AgAuZnSiS4 (space group I-4), +2% biaxial strain in the (001) plane | r2SCAN (remark: doubtful) | hole mass (harmonic mean over directions): 1.046 m_e
AgAlTe2 (space group I-42d), -1.5% biaxial strain in the (100) plane | r2SCAN | volume: 30.3 Å³/atom; vs expt.: unstrained AgAlTe2 (I-42d): volume = 29.31 Å³/atom (diffraction)